First-principles data

| Crystal | Space group | System | measured | Method | Result |
|---|---|---|---|---|---|
| Sb2Se2Te | R-3m | at 1 GPa | - | HSE06+D3 | calculated smallest valence-to-conduction band gap at the same k-point 0.703 eV |
| PdPtCo6 | P4/mmm | uniaxial strain ∥ [110]: +3.6% | - | r2SCAN+rVV10 | calculated band gap 0.00 eV |
| Mn3Si | Pm-3m | lattice parameters set to Mn3Ge values | - | DFT-r2SCAN | ⟨dNN⟩ 2.676 angstrom; ⟨dNN⟩ (Si site, 12-fold coordination) 2.676 angstrom |
| Zn2HgBe2Te5 | I-4m2 | - | - | DFT-r2SCAN | average volume per atom 27.4 Å³ per atom |
| Cu2Y2Te | P-6m2 | - | - | DFT-r2SCAN | near-Fermi-level density of states (DOS, window half-width ≈ 0.2 eV) 0.591 states/eV per atom |
| C16H14IN3S2 | P1 | at 3 GPa | - | r2SCAN+D3(BJ) | average volume per atom 9.6 Å³ per atom |
| Se | Pm-3m | - | Se (P21/c): volume 30.13 Å³/atom (diffraction) | DFT-PBEsol | average volume per atom 21.6 Å³ per atom |
| Pd4MnSc5 | P4/mmm | non-spin-polarized | - | DFT (LDA) | near-Fermi-level density of states (DOS, window half-width ≈ 0.4 eV) 0.865 states/eV per atom |
| B6NP5 | Pmm2 | (001) in-plane biaxial strain of -3% | - | TASK | strong-absorption onset (α = 10 μm⁻¹) 3.803 eV; reflectance R at λ = 589 nm 25.34 %; refractive index at 589 nm 3.027; k (589 nm) 0.012; refractive index at 193 nm 4.323; k (193 nm) 1.720 |
| As2SSe2 | C2/m | at 0.5 GPa | - | vdW-DF-cx | calculated smallest valence-to-conduction band gap at the same k-point 0.672 eV |
| Lu3Co2Zn | P4/mmm | on the lattice of Y3Co2Zn | - | PBEsol+SOC | total magnetic moment per atom 0.11 Bohr magnetons per atom |
| Cu2SrO2 | I41/amd | uniaxial ε_[110] = +2.25%, ε⊥ = 0 | unstrained Cu2SrO2 (I41/amd): band gap 3.3 eV | DFT-HSE06 | calculated band gap 3.24 eV |
| ZnCu2SiSe4 | Pmn21 | - | smallest direct gap 2.35 eV (wurtz-stannite, 300 K) | PBEsol+D3 | calculated smallest valence-to-conduction band gap at the same k-point 0.455 eV |
| BiF3 | P63/mmc | at 7.5 GPa | BiF3 (cubic, Fm-3m) at ambient pressure: density 8.3 g/cm³ (298 K) | DFT-HSE06 | lattice parameter a 4.011 angstrom; c lattice constant 7.054 angstrom; D_calc 8.989 g/cm³; ⟨dNN⟩ 2.317 angstrom; d_min(Bi–first shell) 2.316 angstrom; maximum distance from Bi to its first-shell neighbors 2.612 angstrom |
| SiI3At | Pmn21 | - | - | revTPSS | directional harmonic mean hole mass ⟨1/mh*⟩⁻¹ 1.289 m_0 |
| fluorite-type Sn2Pt | - | (111) in-plane biaxial strain of +0.75% | - | DFT-r2SCAN | calculated band gap 0.00 eV |
| Rh8Au | I4/mmm | -3% biaxial strain in the (001) plane | - | DFT (LDA) | near-Fermi-level density of states (DOS, window half-width ≈ 0.2 eV) 1.538 states/eV per atom |
| Cr5Ir | P4/mmm | -3% biaxial strain in the (100) plane | - | DFT-PBEsol | near-Fermi-level density of states (DOS, window half-width ≈ 0.2 eV) 1.065 states/eV per atom; maximum spin magnetic moment on a single atom 0.001 μ_B; total energy per atom referenced to zero strain 37.62 meV per atom; avg. in-plane stress (+ = tension) -17.07 GPa |
| Cr2MoTaC2 | Pm | - | - | SevenNet-l3i5 (machine-learned potential) | enthalpy of formation -0.21 eV per atom |
| SnSc2CdO6 | R3 | uniaxial strain ∥ [0001]: -0.5% | - | DFT-HSE06 | calculated smallest valence-to-conduction band gap at the same k-point 4.300 eV; median optical excitation energy 9.461 eV |
| ZnPbS2O8 | P-3 | lattice parameters set to BaZnS2O8 values | - | DFT-r2SCAN | directional harmonic mean hole mass ⟨1/mh*⟩⁻¹ 2.382 m_0 |
| Al5Ru2Co2Rh | P4/mmm | - | - | MACE-MPA-0 (machine-learned potential) | enthalpy of formation -0.72 eV per atom |
| MgGe2 | R-3m | - | - | DFT-HSE06 | enthalpy of formation -0.02 eV per atom |
| SnSr2I6 | R-3m | at 3 GPa | - | HSE06+D3 | calculated smallest valence-to-conduction band gap at the same k-point 2.568 eV |
| normal spinel Mg2SnO4 | Fd-3m | - | - | DFT (LDA) | calculated band gap 2.20 eV |
| BaAu2GeS2Se2 | P21212 | - | - | DFT-PBEsol | enthalpy of formation -0.71 eV per atom |
| Cr5Mo2 | I4/mmm | - | - | DFT-PBEsol | calculated band gap 0.00 eV |
| TcBa2O4 | I4/mmm | lattice parameters set to Sr2TcO4 values | - | DFT-r2SCAN | reflectance R at λ = 589 nm 2.478 %; refractive index at 589 nm 1.363; k (589 nm) 0.081; refractive index at 193 nm 2.306; k (193 nm) 0.740 |
| Ga4Cu2S6IBr | P1 | - | - | CHGNet 0.3.0 (machine-learned potential) | average volume per atom 22.9 Å³ per atom |
| AuK4I2Cl | Cmmm | - | - | DFT-PBEsol | energy relative to the P-1 ordering 6.536 meV per atom |
| Se3Te2 | Cc | (001) in-plane biaxial strain of +1.2% | Te0.4Se0.6 (alloy, P3121): band gap 1.25 eV (film, transmittance and reflectance) | DD-r2SCANH | calculated smallest valence-to-conduction band gap at the same k-point 1.622 eV |
| Zr8OsRu | P-1 | - | - | HISS | calculated band gap 0.00 eV |